DFT results

According to DFT (PBEsol), a sheet of Ca2CuO2Br2 has a cell parameter a of 3.816 angstrom, a mean nearest-neighbour distance of 2.370 angstrom, a thickness between the outermost atoms of 5.956 angstrom, a minimum first-shell distance around Br of 2.978 angstrom and a maximum first-shell bond length around bromine of 3.056 angstrom.
According to DFT (PBEsol), RbAuSe (#63) (remark: doubtful: it relaxed to a cell whose proportions differ from the given one's by over 8%) has a V/N of 30.9 Å³/atom. When it is measured, the volume is 31.76 Å³/atom (diffraction).
According to DFT (PBEsol), ScCu2AlO4 (#12) (remark: doubtful) has a m_h* (harmonic average over directions) of 5.774 m0.
At the DFT (PBE) level, rock-salt KH shows a compression modulus of 14 GPa. In experiments on it, the bulk modulus is 15.6 GPa (powder, high-pressure X-ray diffraction).
According to HSE06+D3(BJ), a sheet of ZnIn2S4 (remark: doubtful) has a valence band maximum below the vacuum level of 4.26 eV.
According to PET-MAD-S 1.6 (machine-learned potential), Ge5SiN8 (#6) has a formation energy from the elements of -0.37 eV atom⁻¹.
At the DFT (PBEsol) level, a sheet of MoTe2 (biaxial strain ε_∥ = +1%) shows a valence band maximum below the vacuum level of 4.99 eV.
According to MS2, Na2SrGeS4 (#121) (remark: doubtful: it includes the strain energy of another functional's geometry) has a formation energy from the elements of -1.29 eV atom⁻¹.
According to SevenNet-0 (machine-learned potential), ilmenite-type ZnSnO3 has a formation energy from the elements of -1.55 eV atom⁻¹.
At the DFT (PBE) level, MgZn4S5 (R3m) (+1% biaxial strain in the (0001) plane) shows a V/N of 21.0 Å³/atom.
According to PBE+U, GdCu3P3 (#194) has a formation energy from the elements of -0.37 eV atom⁻¹.
At the LAK level, NbHfP (#62) (remark: doubtful: it includes the strain energy of another functional's geometry) shows a formation energy from the elements of -0.85 eV atom⁻¹.